PBEsol predicts that Re6 Si1 V5 (space group Cmmm) has a density of states within about 0.4 eV of the Fermi level of 0.492 states/eV per atom.
PBEsol gives Ba2 O5 Rb1 Ta1 (space group Immm) (remark: without LO-TO splitting) a highest zone-center phonon of 673 cm⁻¹.
r²SCAN gives the neutral tellurium vacancy in a sheet of Se3 Te1 Zr2 (36-atom cell) a height between the outermost atoms of 3.628 Å, a mean outward shift of the defect site's first shell of neighbours of 0.392 Å and a largest shift of a host atom of 0.403 Å.
HSEsol predicts that a (112̄0)-oriented La1 Se5 Y4 surface (space group R3̄m) (6.1 Å film) has a work function of 2.62 eV.
HSEsol gives the (111) surface of YbTl3 (space group Pm-3m) (5.4 Å film) (remark: 4f levels left out) a computed band gap of 0.00 eV.
r2SCAN+D3(BJ) predicts that Zr2TiS6 (space group C2/m) has a computed smallest direct gap of 0.750 eV.
r²SCAN gives a (010)-oriented Fe2 Si4 Zr3 surface (space group C2/m) (5.8 Å film) a density of states within about 0.2 eV of the Fermi level of 0.450 states/eV per atom, a spin polarisation near the Fermi level of -2.58 % and a largest spin moment on one atom of 2.764 μB.
mBEEF gives germanium-site boron in pyrochlore In₂Ge₂O₇ (1 in 8) a computed widest gap near the Fermi level of 1.237 eV and a computed gap between filled and empty levels of 0.140 eV. In experiments on undoped In2Ge2O7 (C2/m), the band gap is 4.43 eV.
r²SCAN predicts that the (100) surface of Ag2CuSbSe4 (space group I-42m) (14.3 Å film) has a density of states within about 0.2 eV of the Fermi level of 0.393 states/eV per atom.
PBEsol predicts that O11 Sr1 Ta4 (space group P6₃22) has a lattice constant a of 6.241 Å and a lattice constant c of 12.36 Å. Experimentally, it has a = 6.254, c = 12.332 Å (295 K, diffraction).
r²SCAN gives tellurium-site silicon in beta-TeO₃ (1 in 8) a net spin moment of the cell of 2 μB and a largest spin moment on one atom of 0.278 μB.
PBEsol gives a (110)-oriented Hf1 Mo1 Zn1 Zr1 surface (space group P4mm) (9.5 Å film) a density of states within about 0.2 eV of the Fermi level of 0.988 states/eV per atom.